Computed values

monoclinic cesium tetrachloromanganate(II) in C2/m, neutral manganese interstitial, 28-site supercell / HSEsol (remark: doubtful) / calculated largest gap near EF 1.434 eV
rhombohedral Rb2ScInCl6 in R-3, neutral rubidium-site vacancy, 30-site supercell / DD-RSH-CAM / calculated largest gap near EF 2.586 eV / calculated highest occupied to lowest unoccupied eigenvalue gap 2.345 eV / net spin magnetisation per cell 1 μB / highest spin moment of any atom 0.500 μB
triclinic bismuth monoiodide in P-1, neutral bismuth-site vacancy (site 4 of 4), 32-site supercell / DFT-LDA / calculated largest gap near EF 0.359 eV / calculated highest occupied to lowest unoccupied eigenvalue gap 0.000 eV [observed: BiI (C2/m): band gap 0.17 eV (roughly, a direct gap, at 80 K, by angle-resolved photoemission, on a single crystal)]
alpha-tin monosulfide in Pnma, cobalt on the tin site, 1/16 substitution / HSEsol / calculated largest gap near EF 1.286 eV / calculated highest occupied to lowest unoccupied eigenvalue gap 1.286 eV / net spin magnetisation per cell 3 μB / highest spin moment of any atom 2.545 μB [observed: undoped SnS (Pnma): band gap 1.1 eV]
monoclinic H6AlO4I in C2/c, sulfur on the iodine site, 1/4 substitution / HSE06 hybrid DFT / calculated largest gap near EF 2.868 eV / calculated highest occupied to lowest unoccupied eigenvalue gap 2.090 eV / net spin magnetisation per cell 1 μB / highest spin moment of any atom 0.603 μB
rhombohedral Rb3PoH in R-3m, selenium on the polonium site, 1/7 substitution / HLE16 / calculated largest gap near EF 3.230 eV / calculated highest occupied to lowest unoccupied eigenvalue gap 3.230 eV
4H-tin disulfide, hafnium on the tin site, doped with 25% hafnium / HISS / calculated largest gap near EF 2.381 eV / calculated highest occupied to lowest unoccupied eigenvalue gap 2.381 eV [observed: undoped SnS2 (4-layer polytype, P63mc): band gap 2.22 eV (optical absorption)]
GeBi2Te4 in R-3m, K substituting for Bi, 1 in 8 / DD-r2SCANH / calculated largest gap near EF 0.931 eV / calculated highest occupied to lowest unoccupied eigenvalue gap 0.000 eV [observed: undoped GeBi2Te4 (R-3m): band gap 0.18 eV]